half-Heusler SnPdTi was studied in hybrid DFT (HSE06), where its energy of formation equals -0.68 eV/atom. Within DFT (r2SCAN), Ta8Fe (space group I4/mmm) (remark: the magnetic order is undecided) is found to have a net moment of 0.00 μB/atom. Within r2SCAN, Reuss's bound at 300 K, tetragonal Hf3GeO8 (space group No. 121) is found to have a Reuss bulk modulus at 300 K by r2SCAN of 217.1 GPa. Within hybrid DFT (HSE06), rhombohedral LuNaTe2 (space group No. 166) is found to have a net moment of 0.00 μB/atom. the monoclinic Ta4Co2Se13(40-1) surface (space group No. 12) (ISPIN = 1) was studied in r2SCAN+rVV10, where its work function equals 4.93 eV. cubic FeMg6O8 (space group No. 225) was studied in DFT (r2SCAN), where its bulk modulus equals 149 GPa. monoclinic Sb2S3 (space group No. 14) was studied in r2SCAN+rVV10, where its volume equals 26.1 Å³/atom. Experiment gives Sb2S3 (Pnma) a volume of 24.41 Å³/atom (diffraction). rhombohedral Ag3Pd4 (space group No. 166) was studied in DFT (r2SCAN), where its net moment equals 0.00 μB/atom. Ag2BeSiSe4 (space group I-4) was studied in r2SCAN+rVV10, where its shear modulus equals 16 GPa and its Young's modulus equals 44 GPa. SrAu2SnSe4 (space group I222) was studied in HSE06+D3, where its volume equals 26.4 Å³/atom. trigonal GdCa2O3 (space group No. 164) was studied in r2SCAN+rVV10, where its density equals 5.71 g/cm³, its energy above competing phases equals 58 meV/atom, its cohesive energy equals 6.05 eV/atom and its states at Fermi level equals 0.17 per eV per atom. the orthorhombic PdSi(013) surface was studied in DFT (r2SCAN), where its work function equals 4.67 eV. Within a hybrid's calculation of manganese's light (HSE06 ΔSCF on r2SCAN+U's structure, scaled to measurement), orthorhombic SnCaO3 is found to have an energy of Mn²⁺'s emission of 2.043 eV. Within DFT (r2SCAN), the monoclinic Ta11HfSi24(11-2) surface (space group No. 5) is found to have a surface energy of 2.06 J/m2. hexagonal Ni2La2Te (space group No. 187) was studied in r2SCAN+rVV10, where its volume equals 24.9 Å³/atom. Within DFT (r2SCAN), monoclinic MgZn2As2O8 (space group No. 14) is found to have a volume of 13.2 Å³/atom. Within the single-layer tool (HSE06, on r2SCAN+rVV10's structure), rhombohedral SnInTe (space group No. 166) is found to have a band gap of a free layer in HSE06 of 0.86 eV. Within DFT (r2SCAN), the tetragonal Zn2K4Cs2O5(110) surface (space group No. 136) is found to have a surface energy of 0.37 J/m2. Within DFT (r2SCAN), Ba2InO3F (space group P4/nmm) is found to have an elongation of the equilibrium shape of 1, a flatness of the equilibrium shape of 2.02, a share of the equilibrium shape on its main form of face of 47 %, a mean surface energy of the equilibrium shape of 0.58 J/m², a formation energy of a 5 nm particle of -2.722 eV per atom and a sphericity of the equilibrium shape of 0.83. Boron in an interstitial position (B(i)) in orthorhombic NiTiP (space group No. 62) was studied in DFT (r2SCAN), where its binding energy of one added B atom equals -2.56 eV, its volume that one added B atom takes up equals 7.2 Å³ and its change of the cell's net moment with one B atom added equals 0.00 μB. tetragonal CuGeF6 (space group No. 139) was studied in DFT (r2SCAN), where its density equals 3.76 g/cm³, its energy above competing phases equals 36 meV/atom and its cohesive energy equals 3.94 eV/atom. Within DFT (r2SCAN), the (110) surface of Ni2N (space group P4/mmm) (remark: on (110), O next to Ni, H to N) is found to have an energy of H2O's fragments side by side in r2SCAN of -0.07 eV. Within DFT (r2SCAN), orthorhombic Pd5KAs3 (space group No. 63) is found to have an energy of formation of -0.48 eV/atom. Within hybrid DFT (HSE06), rhombohedral AlZnSbTe (space group No. 160) is found to have a theoretical least direct gap of 2.05 eV. cubic ordered Zr0.125Ti0.875N (space group No. 225) was studied in DFT (r2SCAN), where its energy of formation equals -1.91 eV/atom. Within r2SCAN+rVV10, hexagonal BiLaLi (space group No. 194) is found to have an energy of formation of -0.90 eV/atom. Within r2SCAN+U+rVV10, triclinic Ni2BiSbO6 (space group No. 2) is found to have an energy of formation of -1.39 eV/atom. Within the study of doping limits (r2SCAN+rVV10, against HSE06's band edges), In2GeTe (space group I-42d) is found to have a n-type doping limit below the conduction-band bottom of -0.41 eV, a p-type doping limit above the valence-band top of 0.15 eV and a higher doping limit of 0.15 eV. Within DFT (r2SCAN), Ta2MoIr (space group Fm-3m) is found to have a volume of 16.2 Å³/atom. Cu5O2(AsO4)2 (space group P-1) was studied in hybrid DFT (HSE06), where its energy of formation equals -0.97 eV/atom. the orthorhombic ZnNdRbSe3(130) surface (space group No. 63) was studied in DFT (r2SCAN), where its surface energy equals 0.32 J/m2. Within DFT (r2SCAN), tetragonal Cu2SrSi2 (space group No. 139) is found to have an energy of formation of -0.38 eV/atom.